DFT results

Formula; Space group; System; observed; Theory; Remark; Result
orthorhombic CdSnMgO₃; No. 25; -; -; MACE-MPA-0 (machine-learned potential); -; lowest Γ-point phonon frequency excluding acoustic modes (imaginary reported as negative) 24.35 cm⁻¹
cubic WTaFe₂; No. 225; -; -; EAM (force field); -; lowest Γ-point phonon frequency excluding acoustic modes (imaginary reported as negative) 156.3 cm⁻¹
tetragonal YScN₂; No. 123; [001]–[110] shear strain: +3.6%; -; MACE-MPA-0 (machine-learned potential); -; lowest Γ-point phonon frequency excluding acoustic modes (imaginary reported as negative) -94.94 cm⁻¹
trigonal Cd₆SSe₃Te₂; No. 156; -; -; DFT (PBEsol); -; lowest Γ-point phonon frequency excluding acoustic modes (imaginary reported as negative) 31.41 cm⁻¹
ferroelectric LiTaO₃; -; (0001)-plane biaxial strain: +2.25%, cell clamped out of plane; -; DFT (PBEsol); -; lowest Γ-point phonon frequency excluding acoustic modes (imaginary reported as negative) 131.9 cm⁻¹
rutile (TiO₂); -; +2.25% isotropic strain within the (001) plane; -; MACE-MPA-0 (machine-learned potential); -; lowest Γ-point phonon frequency excluding acoustic modes (imaginary reported as negative) -131.0 cm⁻¹
2H-SnS₂; No. 164; (0001)-plane biaxial strain: +1.6%, cell clamped out of plane; unstrained SnS2 (P-3m1): electronic permittivity 5.7 (along c), refractive index 2.16 (along c); PBE+D3(BJ); -; "lowest Γ-point phonon frequency excluding acoustic modes (imaginary reported as negative) 193.5 cm⁻¹; orientationally averaged electronic relative permittivity ε_r,∞ 8.092; directionally averaged long-wavelength refractive index 2.845"
zeta-CrZn₁₃; -; -; -; SevenNet-l3i5 (machine-learned potential); -; lowest Γ-point phonon frequency excluding acoustic modes (imaginary reported as negative) 49.98 cm⁻¹
trigonal Ti₃S₅Se; No. 156; -; -; PBE+D3(BJ); -; lowest Γ-point phonon frequency excluding acoustic modes (imaginary reported as negative) 36.84 cm⁻¹
hexagonal InTe; No. 194; with the lattice vectors of InSe; -; PBE+D3(BJ); -; lowest Γ-point phonon frequency excluding acoustic modes (imaginary reported as negative) 18.23 cm⁻¹
hexagonal WZrN₂; No. 194; -; -; PET-OMat-S (machine-learned potential); -; lowest Γ-point phonon frequency excluding acoustic modes (imaginary reported as negative) 82.22 cm⁻¹
monoclinic In₂GaAlSb₄; No. 8; -; -; PET-MAD-S 1.6+D3(BJ) (machine-learned potential); -; lowest Γ-point phonon frequency excluding acoustic modes (imaginary reported as negative) 36.57 cm⁻¹
WS₂; -; 2D sheet, in-plane ε_xx = ε_yy = +0.8%; -; Stillinger-Weber (force field); -; lowest Γ-point phonon frequency excluding acoustic modes (imaginary reported as negative) 276.5 cm⁻¹
hexagonal NbMoS₄; No. 187; -; -; PBE+D3(BJ); -; lowest Γ-point phonon frequency excluding acoustic modes (imaginary reported as negative) 29.74 cm⁻¹
monoclinic ZrHf₃N₄; No. 12; -; -; PET-OMat-S (machine-learned potential); -; lowest Γ-point phonon frequency excluding acoustic modes (imaginary reported as negative) 114.1 cm⁻¹
rhombohedral LuAl₃O₆; No. 146; with the lattice vectors of GaAl₃O₆; -; MACE-MPA-0 (machine-learned potential); -; lowest Γ-point phonon frequency excluding acoustic modes (imaginary reported as negative) 165.1 cm⁻¹
trigonal In₂AlPSb₂; No. 156; -; -; PBE+D4; -; lowest Γ-point phonon frequency excluding acoustic modes (imaginary reported as negative) 31.38 cm⁻¹
2H-WSe₂; No. 194; +3% [11-20] uniaxial strain; -; PBE+D3(BJ); -; lowest Γ-point phonon frequency excluding acoustic modes (imaginary reported as negative) 24.55 cm⁻¹
tetragonal In₅N₂Sb₃; No. 119; -; -; SevenNet-0 (machine-learned potential); doubtful: it relaxed to a cell whose proportions differ from the given one's by over 8%; lowest Γ-point phonon frequency excluding acoustic modes (imaginary reported as negative) 12.54 cm⁻¹
rhombohedral CdCl₂; No. 166; -1% [11-20] uniaxial strain; unstrained CdCl2 (R-3m): refractive index 1.85 (at 589 nm, middle principal value); PBE+D3(BJ); -; "lowest Γ-point phonon frequency excluding acoustic modes (imaginary reported as negative) 126.2 cm⁻¹; orientationally averaged electronic relative permittivity ε_r,∞ 3.473; directionally averaged long-wavelength refractive index 1.863"
orthorhombic Cu₂ZnTiS₄; No. 31; -; -; MACE-MPA-0 (machine-learned potential); -; lowest Γ-point phonon frequency excluding acoustic modes (imaginary reported as negative) 56.16 cm⁻¹
orthorhombic MgCo₃O₄; No. 38; -; -; PET-OMat-S (machine-learned potential); not the ground state; lowest Γ-point phonon frequency excluding acoustic modes (imaginary reported as negative) 62.40 cm⁻¹
4H-ZnS; -; [11-20]–[1-100] shear strain: +1.5%; unstrained ZnS (sphalerite, F-43m): electronic permittivity 5.2; DFT (PBEsol); -; "lowest Γ-point phonon frequency excluding acoustic modes (imaginary reported as negative) 54.95 cm⁻¹; orientationally averaged electronic relative permittivity ε_r,∞ 6.062"
cubic TaSi₃Ge₄; No. 215; -; -; SevenNet-0 (machine-learned potential); -; lowest Γ-point phonon frequency excluding acoustic modes (imaginary reported as negative) 33.26 cm⁻¹